## BaCuTe2 (space group I-4m2)
GGA-PBEsol results
formation energy from the elements: -0.86 eV per atom

## Cu₃AsS₄ (space group P4̄3m)
LDA results
formation energy from the elements: -0.35 eV per atom
lab value: Cu3AsS4 (Pmn21): formation enthalpy -172.2 kJ/mol (powder, 298 K, EMF)

## Ca₃TaN₃ (space group Cmcm)
GGA-PBEsol results
formation energy from the elements: -1.14 eV per atom

## Ba₂MgTe₂F₂ (space group P4̄m2)
PBEsol+D3 results
formation energy from the elements: -2.55 eV per atom

## Ti₂Nb₂Ru (space group R3̄m)
HSE results
formation energy from the elements: -0.25 eV per atom

## Zn6SSe2Te3 (space group Pm)
MACE-MPA-0 (machine-learned potential) results
formation energy from the elements: -0.60 eV per atom

## MgHfZn₄ (space group P6/mmm)
LDA results
formation energy from the elements: -0.24 eV per atom

## Sc₂Ge₂Se₇ (space group C2/m)
MACE-MPA-0 (machine-learned potential) results
formation energy from the elements: -0.70 eV per atom

## In₃TePS (space group P3m1)
SevenNet-l3i5 (machine-learned potential) results
formation energy from the elements: -0.28 eV per atom

## Au2ZnGeSe4 (space group I-42m)
GGA-PBEsol results
formation energy from the elements: -0.15 eV per atom

## BeHg₃TeS₃ (space group R3m)
r2SCAN+SOC results
formation energy from the elements: -0.39 eV per atom

## Ni2AgAl3 (space group Cmmm)
GGA-PBEsol results
formation energy from the elements: -0.42 eV per atom

## Mo₄GeSi₇ (space group Pmm2)
BEEF-vdW results
formation energy from the elements: -0.42 eV per atom

## MgNiP (space group P6̄m2)
LDA results
formation energy from the elements: -0.61 eV per atom

## LaHf₂Al₄ (space group I4/mmm)
MACE-MPA-0 (machine-learned potential) results
formation energy from the elements: -0.40 eV per atom

## MoV₂C₂ (space group R3̄m)
GGA-PBEsol results
formation energy from the elements: -0.34 eV per atom

## Ta₁₀PdPt (space group C2/m)
rVV10 results
remark: doubtful: it includes the strain energy of another functional's geometry
formation energy from the elements: -0.12 eV per atom

## TiMnPb (space group P6₃/mmc)
GGA-PBEsol results
remark: doubtful
formation energy from the elements: 0.12 eV per atom

## CsK₂InCl₆ (space group R3)
r2SCAN+rVV10+SOC results
formation energy from the elements: -1.97 eV per atom

## MgCdZn4O6 (space group P3m1)
r²SCAN results
formation energy from the elements: -1.74 eV per atom

## BaMoO₄ (space group Cmcm)
LDA results
formation energy from the elements: -2.82 eV per atom
lab value: BaMoO4 (scheelite, tetragonal, I41/a): formation enthalpy -1550 kJ/mol (powder, 298.15 K, solution calorimetry)

## Pd₄Ga (space group Cmmm)
TM results
formation energy from the elements: -0.27 eV per atom

## Cu₃Ni₃Sn₂ (space group Fmmm)
vdW-DF-cx results
remark: doubtful: it includes the strain energy of another functional's geometry
formation energy from the elements: -0.12 eV per atom

## ZrRuRhGa (space group F4̄3m)
TPSS results
formation energy from the elements: -0.80 eV per atom